First-principles data

* NaTl-type InNa, (001) biaxial strain, ε = +1.2%: GGA-PBEsol volume 24.6 Å³/atom; vs measured: unstrained InNa (Fd-3m): volume = 24.63 Å³/atom (diffraction)
* AlB2-type yttrium diboride, P = 4 GPa: GGA-PBE volume 11.8 Å³/atom; vs measured: YB2 (P6/mmm) at ambient pressure: volume = 11.98 Å³/atom (diffraction)
* 2H-CuGaO2 in P63/mmc: AM05 volume 11.1 Å³/atom; vs measured: CuGaO2 (R-3m): volume = 11.32 Å³/atom (diffraction)
* rhombohedral RbO3Br in R3m, rhombohedral, (0001) biaxial strain, ε = -1%: WC volume 17.8 Å³/atom
* hexagonal Cu2La in P6/mmm, hexagonal, P = 2.5 GPa: r²SCAN volume 19.9 Å³/atom; vs measured: Cu2La (P6/mmm) at ambient pressure: volume = 20.76 Å³/atom (diffraction)
* hexagonal Al2V in P6/mmm, hexagonal: GGA-PBE volume 14.9 Å³/atom
* cubic SnAuLi2 in F-43m, cubic, P = 16 GPa: PET-OMAD-S (machine-learned potential) volume 14.1 Å³/atom; vs measured: SnAuLi2 (F-43m) at ambient pressure: volume = 16.68 Å³/atom (diffraction)
* cubic Nb (niobium) in Im-3m, cubic: GGA-PBEsol volume 17.5 Å³/atom; vs measured: volume = 17.98 Å³/atom (diffraction)
* NbVRuC in P-6m2: GGA-PBEsol volume 12.3 Å³/atom
* trigonal Al2GaPN2 in P3m1, trigonal: DFT-LDA volume 13.3 Å³/atom
* rock-salt cesium bromide in Fm-3m, cubic: GGA-PBEsol volume 46.7 Å³/atom
* AlB2-type vanadium diboride in P6/mmm, hexagonal: GGA-PBE volume 7.8 Å³/atom; vs measured: volume = 7.93 Å³/atom (295 K, diffraction)
* NaCl-type strontium telluride, P = 0.5 GPa: PET-OMAD-S (machine-learned potential) volume 35.5 Å³/atom
* cubic Cs2TeI6 (cesium tellurium iodide) in Fm-3m, cubic, (001) biaxial strain, ε = +0.8%: SevenNet-l3i5 (machine-learned potential) volume 49.7 Å³/atom
* cubic MoTa in Pm-3m, cubic, 1/1 superlattice: GGA-PBEsol volume 16.3 Å³/atom
* rhombohedral MoVTaC2 in R3m, rhombohedral: GGA-PBE volume 11.6 Å³/atom
* hexagonal NbC (niobium carbide) in P-6m2, hexagonal: MACE-MPA-0 (machine-learned potential) volume 11.8 Å³/atom; vs measured: NbC (Fm-3m): volume = 11.16 Å³/atom (diffraction)
* delafossite copper aluminum oxide in R-3m, rhombohedral, (0001) biaxial strain, ε = -0.5%: rigid-ion Morse (force field) volume 9.7 Å³/atom; vs measured: unstrained CuAlO2 (R-3m): volume = 10.04 Å³/atom (diffraction)
* trigonal In2CuAg in P3m1, trigonal: r²SCAN volume 19.8 Å³/atom
* AgPb3 in Pm-3m: GGA-PBEsol volume 26.5 Å³/atom
* tetragonal Zn2BaP2 in I4/mmm, tetragonal: PET-OMAD-S (machine-learned potential) volume 20.5 Å³/atom; vs measured: volume = 21.37 Å³/atom (diffraction)
* cristobalite-like boron phosphate: DFT-LDA volume 10.2 Å³/atom; vs measured: volume = 10.38 Å³/atom (diffraction)
* hcp lithium in P6_3/mmc, hexagonal, -3% axial strain in the [0001] direction: revPBE+D3(BJ) volume 17.0 Å³/atom; vs measured: unstrained Li (P63/mmc): volume = 21.34 Å³/atom (78 K, diffraction)
* LaAuGe in P63mc, -1.5% biaxial strain in the (0001) plane: r²SCAN volume 23.7 Å³/atom; vs measured: unstrained LaAuGe (P63mc): volume = 23.45 Å³/atom (diffraction)
* antifluorite rubidium telluride in Fm-3m, cubic: r²SCAN volume 52.2 Å³/atom
* tetragonal Hg2STe in P-4m2, tetragonal: GGA-PBEsol volume 29.9 Å³/atom
* cubic AgMo3 in Pm-3m, cubic: MACE-MPA-0 (machine-learned potential) volume 15.9 Å³/atom
* 3R-CaSi2 in R-3m, +2.4% uniaxial strain along [1-100]: GGA-PBEsol volume 22.2 Å³/atom; vs measured: unstrained CaSi2 (P-3m1): volume = 22.25 Å³/atom (diffraction)
* trigonal Zn2CaSb2 in P-3m1, trigonal, (0001) biaxial strain, ε = +1%: GGA-PBEsol volume 25.1 Å³/atom; vs measured: unstrained Zn2CaSb2 (P-3m1): volume = 25.50 Å³/atom (diffraction)
* CsCl-type AgMg: WC volume 17.8 Å³/atom; vs measured: volume = 18.00 Å³/atom (diffraction)
* shandite-type Sn2Rh3S2: GGA-PBEsol volume 17.3 Å³/atom
* AlScIn2N4 in R-3m: PET-OMAD-S (machine-learned potential) volume 11.1 Å³/atom